Crystal & Symmetry & Case & Theory & Remark & Result & experiment \\
\hline
ZnMn2S3 & Immm & uniaxially strained by +4.5% along [001] & LDA & not the ground state & net moment 1.37 μB/atom & - \\
Zr2GeSiO8 & Cmm2 & - & SevenNet-l3i5 (machine-learned potential) & - & energy of formation -2.58 eV/atom & - \\
TaW2Mo2C5 & P3m1 & P3m1 order with 7% unlike pairs & PET-MAD-S 1.6 (machine-learned potential) & - & volume 10.7 Å³/atom & - \\
Ni2Hf3Si3 & Cmcm & - & PBE & - & calculated band gap 0.00 eV & - \\
Sn2SeTe & R-3m & - & PBE & - & bulk modulus 45 GPa & - \\
SiIn & F-43m & - & r2SCAN & - & density of states within about 0.2 eV of the Fermi level 0.684 states/eV per atom; mean Fermi velocity 6.958 10⁵ m/s & - \\
PbAs2O2Te2 & R-3m & - & rVV10 & - & lowest optical phonon at the zone centre (negative if imaginary) -140.4 cm⁻¹ & - \\
ZrHf2O6 & Immm & - & PBE & - & calculated band gap 3.56 eV & - \\
ReMoS4 & Pmma & uniaxially strained by +3% along [010] & PBE+D3(BJ) & - & volume 17.3 Å³/atom & - \\
thiospinel Cr2FeS4 & - & (001) plane strained biaxially by -1.5% & PBEsol & not the ground state & largest spin moment on one atom 2.966 μB & Cr2FeS4 (Fd-3m): ordered moment 3.69 μB (for Fe, at 4 K, by neutron diffraction, on a powder) \\
AlGa3In2P6 & Cm & - & HSE06@PBE & - & calculated band gap 1.83 eV & - \\
SiO2 & P6222 & - & LDA & - & calculated smallest direct gap 5.780 eV & SiO2 (P42/mnm): optical gap 8.75 eV (single crystal, 290 K, optical absorption threshold) \\